First-principles data

Compound & Space group & Case & Theory & Remark & Result & observed \\
\hline
full-Heusler SnPd$_{2}$Sc & - & - & DFT (LDA) & - & bulk modulus K 156 GPa & - \\
rutile SnO2 & P42/mnm & -0.5% biaxial strain in the (001) plane & DFT-PBE & - & average electron effective mass 0.17 m₀ & unstrained SnO2 (P42/mnm): electron mass = 0.3 m_e (density-of-states) \\
zinc-blende BeTe & - & +0.8% biaxial strain in the (001) plane & LAK & - & V/N 23.6 A^3/atom & - \\
NiAs-type SnPt & - & - & PET-OMAD-S (machine-learned potential) & - & G$_{H}$ 46.28 GPa; Young's modulus (Voigt–Reuss–Hill average) 124.5 GPa; C$_{11}$ 173.3 GPa; C$_{12}$ 117.6 GPa; C$_{13}$ 89.19 GPa; C$_{33}$ 276.1 GPa & - \\
1T-PdTe$_{2}$ & - & -0.8% biaxial strain in the (0001) plane & DFT-PBEsol & - & V/N 23.7 A^3/atom & unstrained PdTe2 (P-3m1): volume = 23.90 Å³/atom (113 K, diffraction) \\
zincite (ZnO) & - & +0.5% biaxial strain in the (0001) plane & DFT-PBEsol & - & C$_{33}$ 207.1 GPa; C$_{44}$ 36.22 GPa; strain energy per atom 0.161 meV atom⁻¹; average in-plane stress (tensile positive) 1.092 GPa; ν$_{H}$ 0.373; v$_{L}$ (polycrystal) 5.878 km s⁻¹ & unstrained ZnO (P63mc): C33 = 210.9 GPa (single crystal), Poisson's ratio = 0.34; unstrained ZnO (hexagonal (6mm), P63mc): C44 = 42.5 GPa (single crystal); unstrained ZnO (zincite, P63mc): longitudinal speed of sound = 6.4 km/s \\
BiMgK & P4/nmm & - & LDA (VWN) & - & theoretical E$_{g}$ (direct) 0.393 eV & band gap = 0.02 eV (single crystal, 5.2 K, scanning tunnelling spectroscopy) \\
CuAu-ordered Ga$_{0.5}$Al$_{0.5}$N & - & +0.8% biaxial strain in the (001) plane & DFT-PBEsol & - & V/N 11.0 A^3/atom & - \\
zinc-blende AlAs & - & at 2 GPa & DFT-PBEsol & - & lattice constant a 5.632 Å; mass density 3.789 g/cm3; nearest-neighbor distance averaged over all atoms 2.439 Å; shortest As–neighbor distance in the first coordination shell 2.439 Å; distance from arsenic to the furthest atom in its first coordination sphere 2.439 Å; relative volume variation -2.581 % & AlAs (sphalerite, F-43m) at ambient pressure: a = 5.662 Å (298 K); AlAs (zincblende, F-43m) at ambient pressure: density = 3.76 g/cm³ (calculated from lattice parameter) \\
ScInN2 & R-3m & - & WC & doubtful & harmonic average of the effective mass of holes over crystal directions 0.413 m₀ & - \\
AlB2-type TiB$_{2}$ & P6/mmm & +1% biaxial strain in the (0001) plane & PET-OMat-S (machine-learned potential) & - & strain energy per atom 3.494 meV atom⁻¹; average in-plane stress (tensile positive) 6.549 GPa & - \\
MoWC & I$\bar{4}$m2 & - & DFT-r2SCAN & - & lowest optical phonon frequency at Γ (imaginary shown as negative) 128.0 cm⁻¹ & - \\
SiOs & Pm-3m & - & PET-MAD-S 1.6 (machine-learned potential) & - & v$_{L}$ (polycrystal) 5.562 km s⁻¹; speed of sound (shear waves, polycrystal) 3.120 km s⁻¹; Debye characteristic temperature from elastic data 444.4 K & - \\
AlN & Fm-3m & - & DFT-PBEsol & - & V/N 8.3 A^3/atom & AlN (P63mc): volume = 10.43 Å³/atom (diffraction) \\
Pd & Fm$\bar{3}$m & at 4 GPa & AM05 & - & electronic DOS in a window of about ±0.2 eV centered on the Fermi energy 2.098 states/eV per atom; ⟨v$_{F}$⟩ 3.029 10⁵ m/s; direction-averaged Drude plasma frequency 7.598 eV; orientationally averaged ρλ figure of merit 4.008 10⁻¹⁶ Ω m² & Pd (Fm-3m) at ambient pressure: plasma energy = 5.67 eV (from infrared Drude fit, optical) \\
GaAl2As2Sb & I-4m2 & - & PET-OMAD-S+D3(BJ) (machine-learned potential) & - & enthalpy of formation -0.19 eV per atom & - \\